B4PAs2Sb (R3m) (ε_biax = +0.5% in the (11-20) plane) was studied in DFT (r2SCAN), where its V/N equals 14.4 Å3/atom.
Within hybrid DFT (HSE06), LuCuSnS3 (P2_1/m) is found to have a V/N of 21.4 Å3/atom.
Cs2K2Cd4AsP3 (Cm) (at 1 GPa) was studied in CAM-B3LYP, where its V/N equals 30.3 Å3/atom.
Fe9AlZn2 (P-3m1) was studied in r2SCAN+rVV10, where its V/N equals 12.0 Å3/atom.
Within EAM (force field), WMo5 (P-3m1) is found to have a V/N of 15.7 Å3/atom.
Within DFT (r2SCAN), BaSrAuGa (R3m) is found to have a V/N of 38.4 Å3/atom.
Within hybrid DFT (HSE06), ordered Mg0.2Cd0.8Se0.6Te0.4 (R3m) is found to have a V/N of 31.0 Å3/atom.
Within B1WC, Hg2SnGeAs2P2 (C2) is found to have a V/N of 24.7 Å3/atom.
KRbLaYTe4 (P2/m) (-0.8% biaxial strain in the (001) plane) was studied in PET-OMat-S (machine-learned potential), where its V/N equals 38.7 Å3/atom.
ordered Cs0.5Na0.5CdP (P-3m1) was studied in DFT (PBEsol), where its V/N equals 26.2 Å3/atom.
Within SevenNet-l3i5 (machine-learned potential), ZrNbVN3 (P-3m1) is found to have a V/N of 10.5 Å3/atom.
Within rev-vdW-DF2, LaCuSe2 (R-3m) is found to have a V/N of 33.8 Å3/atom. As measured, LaCuSe2 (P21/c) has a volume of 23.06 Å³/atom (diffraction).